Crystal & Symmetry & Method & Calculated bandgap [eV] & experiment \\
\hline
Hf$_3$SnN & Cmcm, orthorhombic & r²SCAN & 0.00 & - \\
KCo$_2$Te$_2$ & Cmmm, orthorhombic & r2SCAN+rVV10 & 0.50 & - \\
LiNbI$_2$Br$_4$ & C2, monoclinic & HSEsol & 1.59 & - \\
lanthanum metaborate & C2, monoclinic & HSE & 6.50 & - \\
Ba$_7$Hf$_2$O$_{11}$ & I4/mmm, tetragonal & HSE & 3.85 & - \\
cubic double perovskite Ba$_2$YBiO$_6$ & - & r2SCAN+rVV10 & 2.90 & - \\
Fe2O3 & P1 & r2SCAN+U & 1.72 & Fe2O3 (hematite (corundum type), R-3c): band gap 2.0 eV (literature experiment) \\
ScAlCO & P$\bar{3}$m1, trigonal & HSE & 1.08 & - \\
TlRa2Br5 & I4/mcm & HSE & 4.37 & - \\
Cs$_5$GdTe$_4$ & P$\bar{4}$m2, tetragonal & GGA-PBE & 1.20 & - \\
Cs2CuTaS4 & C2 & HSE & 3.19 & - \\
LiNi2RhO6 & C2/m & r²SCAN & 0.77 & - \\
tetragonal barium tungstate & - & r2SCANh & 6.17 & - \\
potassium aluminate & P2$_1$2$_1$2$_1$, orthorhombic & HSE & 5.88 & - \\
K$_2$SnGeF$_6$ & Pm, monoclinic & rev-vdW-DF2 & 3.88 & - \\
Ca$_2$Mg$_3$CdN$_4$ & P3m1, trigonal & DD-RSH-CAM with spin-orbit coupling & 2.14 & - \\
Ba2IrO4 & I4/mmm & HSE & 0.00 & Ba2IrO4 (I4/mmm): band gap 0.11 eV (film, 295 K, optical absorption edge) \\
Cs$_2$CeHgI$_6$ & Fm$\bar{3}$m, cubic & r2SCAN+U & 0.00 & - \\
BaBiRuO5 & C2/c & r²SCAN & 0.86 & - \\
AcAlF$_6$ & R$\bar{3}$m, rhombohedral & r2SCAN0 & 11.37 & - \\
cubic zirconia & Fm$\bar{3}$m, cubic & GGA-PBE & 3.32 & band gap 5.8 eV (cubic fluorite, indirect) \\
MnHfO$_3$ & R32, rhombohedral & HSE & 4.49 & - \\
Ba$_2$BiTaO$_6$ & I4/m, tetragonal & HSE & 3.77 & Ba2BiTaO6 (R-3): band gap 3.2 eV (film, 40 nm, optical absorption) \\
Zr$_2$Se$_5$S & Pm, monoclinic & HSE & 1.19 & - \\
RaZrS$_3$ & Pm$\bar{3}$m, cubic & DD-RSH-CAM with spin-orbit coupling & 1.39 & - \\
Ti2CO2 & P-3m1 & HSE & 0.80 & - \\
magnesium tetraphosphide & P2$_1$/c, monoclinic & HSEsol & 1.05 & - \\
FeRuF$_6$ & P$\bar{1}$, triclinic & r2SCAN+rVV10 & 0.44 & - \\
ZnBe$_2$MoN$_4$ & P$\bar{4}$2m, tetragonal & r2SCANh & 2.85 & - \\
K4Te2(CO3) & P-6m2 & HSE & 2.08 & - \\
SrSiB$_2$O$_6$ & P1, triclinic & GW (G0W0 from r2SCAN) & 8.75 & - \\
MnAsO$_2$F & Pmn2$_1$, orthorhombic & r2SCAN+U & 3.16 & - \\